BaMn3(P2O7)2 (P21/c): calculated and measured properties

Volume
- calculated, r2SCAN+U: 12.74 Å³/atom
- expt.: 12.66 Å³/atom (293 K, diffraction)